Lu2YSc3O9 (P3m1), -1.5% biaxial strain in the (0001) plane by r2SCAN => lattice parameter along the a axis 3.451 angstrom, cell length c 17.33 angstrom, density ρ 6.670 g cm⁻³, mean NN distance 2.156 angstrom, min. Y–1NN distance 2.133 angstrom, longest center-to-vertex distance in the Y coordination polyhedron 2.133 angstrom
GaAlNAs (P3m1), (0001) biaxial strain, ε = -1.6% by PBEsol => lattice parameter along the a axis 3.464 angstrom, cell length c 6.041 angstrom, density ρ 4.911 g cm⁻³, mean NN distance 2.075 angstrom, min. Ga–1NN distance 1.971 angstrom, longest center-to-vertex distance in the Ga coordination polyhedron 1.971 angstrom
NiZnTi2O6 (R3), -1% [1-100] uniaxial strain by PBEsol => lattice parameter along the a axis 5.003 angstrom, cell length c 13.73 angstrom, density ρ 5.247 g cm⁻³, mean NN distance 1.899 angstrom, min. Zn–1NN distance 2.003 angstrom, longest center-to-vertex distance in the Zn coordination polyhedron 2.224 angstrom
Pd3CoSe2Te2 (P3m1) by PBE => lattice parameter along the a axis 3.977 angstrom, cell length c 11.33 angstrom, density ρ 8.466 g cm⁻³, mean NN distance 2.652 angstrom, min. Se–1NN distance 2.542 angstrom, longest center-to-vertex distance in the Se coordination polyhedron 2.797 angstrom
TiBiFe2O6 (R3), (0001) biaxial strain, ε = -1% by PBEsol => lattice parameter along the a axis 5.217 angstrom, cell length c 14.24 angstrom, density ρ 6.894 g cm⁻³, mean NN distance 1.977 angstrom, min. Bi–1NN distance 2.267 angstrom, longest center-to-vertex distance in the Bi coordination polyhedron 2.457 angstrom
CdZn2S3 (Imm2), (100) biaxial strain, ε = -0.5% by PBE => lattice parameter along the a axis 3.958 angstrom, b-axis length 11.82 angstrom, cell length c 5.600 angstrom, density ρ 4.299 g cm⁻³, mean NN distance 2.383 angstrom, min. S–1NN distance 2.349 angstrom
InFe3O6 (R3), (0001) biaxial strain, ε = -2% by PBEsol => lattice parameter along the a axis 5.032 angstrom, cell length c 14.12 angstrom, density ρ 6.085 g cm⁻³, mean NN distance 1.935 angstrom, min. O–1NN distance 1.912 angstrom, longest center-to-vertex distance in the O coordination polyhedron 2.248 angstrom
PtTe2 (P-3m1) by PBE => lattice parameter along the a axis 4.086 angstrom, cell length c 5.382 angstrom, density ρ 9.606 g cm⁻³, mean NN distance 2.724 angstrom, min. Pt–1NN distance 2.724 angstrom, longest center-to-vertex distance in the Pt coordination polyhedron 2.724 angstrom; vs experimental value: a = 4.026, c = 5.221 Å (Cd(OH)2 type, 293 K, X-ray powder diffraction), density = 10.16 g/cm³ (moncheite)
RuPtNi2Al8 (C2) by PBE => lattice parameter along the a axis 7.857 angstrom, b-axis length 5.979 angstrom, cell length c 7.867 angstrom, density ρ 5.706 g cm⁻³, mean NN distance 2.532 angstrom, conventional-cell β 97.59 degrees
In2PAs (P3m1) by PBE => lattice parameter along the a axis 4.285 angstrom, cell length c 7.044 angstrom, density ρ 4.976 g cm⁻³, mean NN distance 2.609 angstrom
CuSnF6 (R-3), -1% [0001] uniaxial strain by PBEsol => lattice parameter along the a axis 5.215 angstrom, cell length c 13.72 angstrom, density ρ 4.566 g cm⁻³, mean NN distance 1.992 angstrom, min. Sn–1NN distance 1.991 angstrom, longest center-to-vertex distance in the Sn coordination polyhedron 1.991 angstrom; vs experimental value: unstrained CuSnF6 (LiSbF6 type, R-3): a = 5.13, c = 13.82 Å
PbTiSb2 (R3m) by PBE => lattice parameter along the a axis 4.633 angstrom, cell length c 23.66 angstrom, density ρ 5.648 g cm⁻³, mean NN distance 2.751 angstrom, min. Sb–1NN distance 2.615 angstrom, longest center-to-vertex distance in the Sb coordination polyhedron 2.739 angstrom
half-Heusler NiMnSb by PBEsol => lattice parameter along the a axis 5.819 angstrom, density ρ 7.933 g cm⁻³, mean NN distance 2.520 angstrom, min. Mn–1NN distance 2.520 angstrom, longest center-to-vertex distance in the Mn coordination polyhedron 2.520 angstrom; vs experimental value: a = 5.909 Å (C1_b half-Heusler, 298 K), density = 7530 kg/m³ (C1_b half-Heusler)
Zn2InGaO5 (P63/mmc), (0001) biaxial strain, ε = +1.5% by PBEsol => lattice parameter along the a axis 3.356 angstrom, cell length c 22.09 angstrom, density ρ 6.093 g cm⁻³, mean NN distance 1.979 angstrom, min. Zn–1NN distance 1.958 angstrom, longest center-to-vertex distance in the Zn coordination polyhedron 2.016 angstrom; vs experimental value: unstrained Zn2InGaO5 (P63/mmc): a = 3.291, c = 22.485 Å (single crystal, single-crystal XRD)
WVS3Se (P3m1), +3% [11-20] uniaxial strain by PBE+D3(BJ) => lattice parameter along the a axis 3.184 angstrom, cell length c 12.05 angstrom, density ρ 6.318 g cm⁻³, mean NN distance 2.387 angstrom, min. S–1NN distance 2.321 angstrom, longest center-to-vertex distance in the S coordination polyhedron 2.429 angstrom
Co2NiSn2S2 (C2/m), (001) biaxial strain, ε = -2.25% by PBE => lattice parameter along the a axis 9.102 angstrom, b-axis length 5.345 angstrom, cell length c 5.455 angstrom, density ρ 7.207 g cm⁻³, mean NN distance 2.305 angstrom, min. Co–1NN distance 2.167 angstrom
HfTiZr2O8 (C222) by PBEsol => lattice parameter along the a axis 5.558 angstrom, b-axis length 10.39 angstrom, cell length c 5.565 angstrom, density ρ 5.546 g cm⁻³, mean NN distance 2.004 angstrom
Ga3NSb2 (P3m1) by PBEsol => lattice parameter along the a axis 3.962 angstrom, cell length c 9.963 angstrom, density ρ 5.722 g cm⁻³, mean NN distance 2.306 angstrom
ZrMoSe4, two-dimensional structure by PBEsol => lattice parameter along the a axis 3.428 angstrom, b-axis length 6.007 angstrom, mean NN distance 2.568 angstrom, separation of the outermost nuclei along the surface normal 3.475 angstrom, min. Zr–1NN distance 2.635 angstrom, longest center-to-vertex distance in the Zr coordination polyhedron 2.719 angstrom
27R-silicon carbide (R3m) by PBEsol => lattice parameter along the a axis 3.078 angstrom, cell length c 67.99 angstrom, density ρ 3.223 g cm⁻³, mean NN distance 1.884 angstrom, shortest distance between silicon and a neighbouring atom 1.883 angstrom; vs experimental value: a = 3.08, c = 68 Å (27R), density = 3.21 g/cm³ (27R)
Ba2Bi (I4/mmm) by PBE => lattice parameter along the a axis 5.372 angstrom, cell length c 19.31 angstrom, density ρ 5.763 g cm⁻³, mean NN distance 3.643 angstrom, min. Ba–1NN distance 3.598 angstrom, longest center-to-vertex distance in the Ba coordination polyhedron 4.673 angstrom
Na2La2Hf3O10 (I4/mmm), under an applied pressure of 2 GPa by PBEsol => lattice parameter along the a axis 3.982 angstrom, cell length c 29.81 angstrom, density ρ 7.159 g cm⁻³, mean NN distance 2.080 angstrom, mean first-shell distance at the Hf site 2.017 angstrom
L10 PtNi, under an applied pressure of 8 GPa by PBEsol => lattice parameter along the a axis 2.659 angstrom, cell length c 3.502 angstrom, density ρ 17.02 g cm⁻³, mean NN distance 2.569 angstrom, min. Ni–1NN distance 2.569 angstrom, longest center-to-vertex distance in the Ni coordination polyhedron 2.659 angstrom
Pt2SSe2Te (Pm), (100) biaxial strain, ε = -3.6% by PBE+D3(BJ) => lattice parameter along the a axis 5.233 angstrom, b-axis length 3.655 angstrom, cell length c 6.323 angstrom, density ρ 9.721 g cm⁻³, mean NN distance 2.467 angstrom, min. Pt–1NN distance 2.369 angstrom